compound, space group, case, theory, remark, result, lab value
monoclinic AcSeBr, No. 14, -, HSE06, -, computed minimum direct band gap 3.89 eV; bandgap calculated with spin–orbit coupling (SOC) 3.78 eV, -
(210)-oriented gamma-nickel orthosilicate surface, -, -, r²SCAN+U+rVV10, may be polar, γ_surf 2.13 J/m2, -
27R-silicon carbide, -, -, a fit to the RPA's screening (on r²SCAN's bands), -, range-separation parameter 1.42 Å⁻¹, -
Ni3Ir2, R-3m, (01-18) surface, r2SCAN, -, work function Φ 4.91 eV, -
(11-21)-oriented hexagonal GaNiHf surface, No. 189, -, RPBE, -, DFT-RPBE CO adsorption energy -1.61 eV, -
monoclinic HfTlF₅, No. 14, -, "G0W0 from r²SCAN, before the exciton", -, computed G₀W₀ quasiparticle gap (excitonic effects neglected) 7.76 eV, -
(100)-oriented orthorhombic ZnMgGe surface, No. 62, -, r2SCAN, "on (100), C next to Mg, H to Ge", r²SCAN co-adsorption energy of adjacent CH₄ fragments 0.93 eV, -
orthorhombic ZnMn₂N, No. 63, -, r2SCAN, -, mean atomic volume 11.8 Å3/atom, -
orthorhombic Cu₂PSe₃, No. 58, -, r²SCAN+rVV10, -, incompressibility 48 GPa, -
MnMoO4, P-1, -, r²SCAN+U, -, mean atomic volume 14.3 Å3/atom, MnMoO4 (C2/m): volume = 14.23 Å³/atom (diffraction)
(011)-oriented β-YbLaS₃ surface, -, -, r²SCAN+rVV10, -, γ_surf 0.79 J/m2, -
Heusler AlHfNi₂, -, -, PBEsol, -, net magnetization 0.00 Bohr magnetons per atom, -
orthorhombic IrErSi, No. 62, -, r2SCAN, 4f levels left out, computed electronic band gap 0.00 eV, -
tetragonal Zr₃Ge, No. 86, interstitial boron atom, r2SCAN, -, binding energy Eb of one inserted B atom 0.28 eV; effective volume of one added boron atom 7.2 Å³; B-induced change in net cell magnetic moment (one atom added) 0.24 μB, -
monoclinic Cu₂B₂SeS₃, No. 5, -, HSE06, -, computed minimum direct band gap 2.56 eV; bandgap calculated with spin–orbit coupling (SOC) 2.56 eV, -
monoclinic InZn₃CuS₅, No. 8, -, TASK, -, TASK-calculated energy separation between the lowest direct gap and the fundamental gap 0.00 eV, -
Ta2NiS6, C2/m, -, r²SCAN+rVV10, -, mean atomic volume 19.0 Å3/atom, -
orthorhombic AgLa₂Se, No. 63, -, r2SCAN, -, mean atomic volume 29.1 Å3/atom, -
orthorhombic thulium orthochromite, -, -, r²SCAN+U, -, elongation of the equilibrium crystal shape 1; flatness of the crystal's equilibrium form 1.06; fractional area of the dominant set of symmetry-equivalent faces on the Wulff polyhedron 69 %; area-weighted mean surface energy from the Wulff construction 1.83 J/m2; formation energy at a particle size of 5 nm -3.128 eV/atom; sphericity of the equilibrium crystal shape 0.914, -
(10-1)-oriented triclinic Sn₂Al₃Fe₃ surface, No. 2, -, r2SCAN, -, γ_surf 1.02 J/m2, -
monoclinic Ge₃AsTe₆, No. 11, -, r²SCAN+D4, -, mass density 6.02 g/cm³; energy above the convex hull of competing phases 85 meV per atom; DOS at the Fermi level 0.30 per eV per atom, -
monoclinic Ga₈Sr₈O₁₉, No. 8, -, HSE06, -, formation energy per atom -2.34 eV/atom, -
(11-21)-oriented hexagonal Al₂ScB₆ surface, No. 191, -, r²SCAN+rVV10, -, work function Φ 4.15 eV, -
CaBi2Se4, P2/m, -, HSE06, -, mean atomic volume 29.8 Å3/atom, -
tetragonal ZnRu₂U, No. 123, -, r2SCAN, -, formation energy per atom -0.38 eV/atom, -
tetragonal Ta₂AlO₆, No. 136, interstitial sodium atom, r2SCAN, "with one Al atom pushed out of its site, with the framework broken", binding energy Eb of one inserted Na atom -1.75 eV, -
orthorhombic Sn₃Ag₅Ba₂, No. 72, -, r²SCAN+rVV10, -, net magnetization 0.00 Bohr magnetons per atom, -
trigonal Ta₃TeI₆Br, No. 156, -, HSE06+D3, -, mean atomic volume 29.3 Å3/atom, -
triclinic Mo₈Ca₇SrBa₈F₅₆, No. 1, -, r²SCAN+U, -, mean atomic volume 15.2 Å3/atom, -
rhombohedral SnInPd₄Mn₂, No. 166, neutral indium monovacancy, r2SCAN, -, total magnetic moment change ΔM upon vacancy formation 0.11 μB, -
orthorhombic Na₅PS₄F₂, No. 38, -, r²SCAN+rVV10, -, incompressibility 32 GPa, -
Zr3InN, Pm-3m, -, r²SCAN+rVV10, -, mass density 7.35 g/cm³; energy above the convex hull of competing phases 98 meV per atom; cohesive energy 6.08 eV/atom; DOS at the Fermi level 0.80 per eV per atom, -